Calculated properties

Compound  Symmetry  System  Method  Remark  Result  observed
Zn4Mg2S5Se  P3m1  -  GW (G0W0 from r2SCAN)  -  computed Eg (direct) 3.221 eV  -
AlGa3PAs3  Pmm2  -  r2SCAN50  -  computed Eg (direct) 4.036 eV  -
InTlSeCl6  I-4  under uniaxial strain of -0.8% in the [001] direction  DD-RSH-CAM  -  computed Eg (direct) 3.792 eV  -
IrNaCs2Cl6  Fm-3m  under uniaxial strain of +0.8% in the [110] direction  vdW-DF3-opt2  -  computed Eg (direct) 1.405 eV  -
Li2GaAlO4  I-4  -  GGA-PBEsol  -  computed Eg (direct) 4.151 eV  -
cubic perovskite yttrium monoaluminate  -  -  GW (G0W0 from HSE06)  -  computed Eg (direct) 5.905 eV  -
CsGeO6I  P312  -  WC  -  computed Eg (direct) 2.936 eV  -
KRbCsSb  F-43m  -  r2SCANh  -  computed Eg (direct) 1.874 eV  -
stannite Cu2CdSiTe4  I-42m  -  GW (G0W0 from PBEsol)  -  computed Eg (direct) 0.948 eV  -
wulfenite (lead(II) molybdate)  I41/a  at a pressure of 6 GPa  HSE06  -  computed Eg (direct) 3.475 eV  -
tungstic oxide (WO3)  P-421m  +1.5% (001) biaxial strain  B3LYP  -  computed Eg (direct) 3.374 eV  unstrained WO3 (P21/c): smallest direct gap 3.5 eV (direct optical gap, photoelectrochemical)
Ti3N4  R-3m  on the lattice of Zr3N4  LAK  doubtful: the gap is so narrow that the bands may be crossed or inverted  computed Eg (direct) 0.498 eV  -
In3GaAlSb5  R3m  +3% shear strain between [0001] and [1-100]  HSE06  -  computed Eg (direct) 0.304 eV; E(ε) − E(0) 2.163 meV per atom; shear stress σs 0.706 GPa  -
Ga2AlLi3O6  P-31m  -  HISS  -  computed Eg (direct) 8.080 eV; directional harmonic mean hole mass ⟨1/mh*⟩⁻¹ 1.129 m0  -
IrLiSe2  R-3m  -  r²SCAN  -  computed Eg (direct) 1.186 eV  -
SnTiZrS6  P3m1  -  rVV10  -  computed Eg (direct) 0.466 eV  -
ZnRbP  P-6m2  fixed KZnP cell  r²SCAN  -  computed Eg (direct) 1.545 eV  -
Zn3CdS4  Amm2  +1.6% (001) biaxial strain  r²SCAN  -  computed Eg (direct) 2.158 eV  Cd0.25Zn0.75S (alloy, P63mc): band gap 3.2 eV (film, optical absorption)
SnCd3Se4  I-42m  uniaxially strained by +2% along [100], zero transverse strain  HSE06  -  computed Eg (direct) 2.151 eV; E(ε) − E(0) 2.087 meV per atom; uniaxial stress (tension positive) 1.067 GPa  -
InAl3As2Sb2  R3m  +1.5% biaxial strain in the (0001) plane  GGA-PBEsol  -  computed Eg (direct) 0.369 eV  -
Ag2SrBaP2  P-3m1  -  GGA-PBEsol  doubtful: the gap is so narrow that the bands may be crossed or inverted  computed Eg (direct) 0.355 eV  -
Ca2SF2  P-3m1  +1.5% shear strain between [0001] and [1-100]  HSE06  -  computed Eg (direct) 4.773 eV; E(ε) − E(0) 0.601 meV per atom; shear stress σs 0.734 GPa  -
Hg4Cd4S7Se  P3m1  -  r²SCAN  -  computed Eg (direct) 0.415 eV  -
Al2BAs3  I-4m2  -  GGA-PBEsol  -  computed Eg (direct) 0.819 eV  -
OsAsSe  P21/c  -  optB88-vdW  -  computed Eg (direct) 1.187 eV  -
RhAgCaH6  F-43m  under uniaxial strain of -1.5% in the [001] direction  HSE06  -  computed Eg (direct) 4.638 eV  -
LiTaIrAl  F-43m  -  SCAN  -  computed Eg (direct) 1.453 eV  -
Al3As2Sb  P63mc  -  HSE06  -  computed Eg (direct) 1.415 eV  -
LaLiS2  R3m  -  vdW-DF-C09  -  computed Eg (direct) 2.096 eV  -
sodium aluminium hydride (NaAlH4)  Cmcm  fixed NaGaH4 cell  LDA  -  computed Eg (direct) 4.831 eV  -
AlGa2PAs2  P3m1  -  HSE06  -  computed Eg (direct) 2.015 eV  -
tellurium disulfide (TeS2)  C2  +1.2% (100) biaxial strain  rev-vdW-DF2  doubtful: it relaxed to a cell whose proportions differ from the given one's by over 8%  computed Eg (direct) 1.010 eV  -